Computed values

Task: estimate the PBE result for Li2LaGaSe4 [I-42m].
Answer: magnetic moment per atom 0.0 μB per atom

Task: estimate the r2SCAN result for Rb2TcF6 [P-3m1].
Answer: magnetic moment per atom 0.0 μB per atom

Task: estimate the r2SCAN result for hexagonal Ti$_{3}$SbH [P6$_{3}$/mmc].
Answer: enthalpy of formation -0.5 eV per atom

Q: What does r²SCAN+U give for Sr2CoO4 [I4/mmm] (remark: the magnetic order is undecided)?
A: The magnetic moment per atom is 0.0 μB per atom.

Q: What does r2SCAN give for V4Al [R-3m]?
A: The enthalpy of formation is -0.2 eV per atom.

Q: What does PBE give for Cs2I6Ti double perovskite?
A: The cell volume per atom is 46 Å3/atom.

Q: What does r2SCAN give for ReGaSi [P4/mmm]?
A: The compression modulus is 228 GPa.

Task: estimate the r²SCAN+rVV10 result for monoclinic Cs$_{2}$AgAuS$_{2}$ [C2/m].
Answer: magnetic moment per atom 0.0 μB per atom

Task: estimate the r²SCAN+D4 result for GeP [I4mm].
Answer: enthalpy of formation 0.1 eV per atom
In the lab, GeP (C2/m) shows a formation enthalpy of -21 kJ/mol (298.15 K).

Task: estimate the PBE result for C15 ScAl$_{2}$ [Fd$\bar{3}$m].
Answer: compression modulus 88 GPa

Task: estimate the r²SCAN+rVV10 result for tetragonal RbBa$_{2}$Br$_{5}$ [I4/mcm].
Answer: magnetic moment per atom 0.0 μB per atom

Q: What does r²SCAN+rVV10 give for rhombohedral Be$_{4}$OF$_{6}$ [R3]?
A: The magnetic moment per atom is 0.0 μB per atom.

Q: What does r²SCAN+rVV10 give for AgHgOI [Pmma]?
A: The cell volume per atom is 24 Å3/atom.

Q: What does HSE06 give for monoclinic BaAg$_{2}$PbS$_{3}$ [P2/m]?
A: The enthalpy of formation is -0.9 eV per atom.

Task: estimate the HSEsol result for orthorhombic SiPN [Pnma].
Answer: calculated electronic band gap 1.6 eV

Task: estimate the r2SCAN result for monoclinic SrLaFe$_{2}$O$_{6}$ [C2].
Answer: calculated electronic band gap 0.0 eV

Q: What does HSE06 with spin-orbit coupling give for tetragonal PbAl$_{2}$Te$_{4}$ [I$\bar{4}$]?
A: The minimum direct gap minus fundamental gap from HSE06 with spin-orbit coupling is 0.09 eV and the decrease in the HSE06 bandgap on including SOC is 0.61 eV.

Task: estimate the PBE result for GaPO4 [Pc].
Answer: magnetic moment per atom 0.0 μB per atom

Q: What does r2SCAN give for KNaS2 [P63/mmc]?
A: The magnetic moment per atom is 0.0 μB per atom.

Task: estimate the r²SCAN+U+rVV10 result for orthorhombic CaFe$_{2}$Br$_{6}$ [Pnnm].
Answer: calculated density 4.33 g/cc

Q: What does r²SCAN+rVV10 give for trigonal NbSi$_{2}$CN$_{3}$ [P3m1]?
A: The cell volume per atom is 11 Å3/atom.

Task: estimate the r²SCAN+U result for Tl3Cr4O12 [R3].
Answer: calculated density 5.44 g/cc and energy relative to the most stable decomposition products 46 meV atom⁻¹

Q: What does HSE06 give for rhombohedral AgPdF$_{3}$ [R$\bar{3}$c]?
A: The calculated electronic band gap is 3.4 eV.

Task: estimate the r²SCANh result for Ca2(SO3)(SO4) [P-1].
Answer: calculated electronic band gap 6.5 eV

Task: estimate the r²SCAN+rVV10 result for orthorhombic K$_{2}$TiS$_{3}$ [Cmcm].
Answer: energy released on O$_{2}$ uptake 5.40 eV per molecule and O$_{2}$ uptake by weight in the first reaction step 15.6 %

Q: What does r2SCAN give for KBS2O8 [P1]?
A: The calculated density is 2.64 g/cc, the energy relative to the most stable decomposition products is 52 meV atom⁻¹ and the atomization energy per atom is 4.69 eV per atom.

Q: What does r2SCAN give for orthorhombic RbKS [Pnma]?
A: The cell volume per atom is 32 Å3/atom.

Q: What does r²SCAN+U give for monoclinic Bi$_{2}$CoHfO$_{6}$ [P2$_{1}$/c]?
A: The magnetic moment per atom is 0.0 μB per atom.

Q: What does r²SCAN+U give for tetragonal NaVO$_{3}$ [I4$_{1}$]?
A: The cell volume per atom is 13 Å3/atom.
As measured, NaVO3 (Cc) has a volume of 13.74 Å³/atom (diffraction).

Task: estimate the HSE06 result for triclinic MgAuF$_{5}$ [P$\bar{1}$].
Answer: calculated electronic band gap 4.5 eV

Task: estimate the PBE result for monoclinic Zr$_{2}$Os$_{2}$Si [C2/c].
Answer: calculated density 10.78 g/cc, energy relative to the most stable decomposition products 247 meV atom⁻¹, atomization energy per atom 7.24 eV per atom and density of states at the Fermi level 0.64 per eV per atom

Q: What does r²SCAN+U give for cubic Cs$_{3}$Mn$_{2}$O$_{5}$ [I2$_{1}$3]?
A: The site magnetic moment (max.) is 2.86 μB, the magnetisation μ$_{0M}$ is 0.36 T, the spin polarization ratio at the Fermi energy (absolute value) is 100 % and the energy of the lowest non-ferromagnetic order relative to the ferromagnetic state is 8 meV per magnetic atom.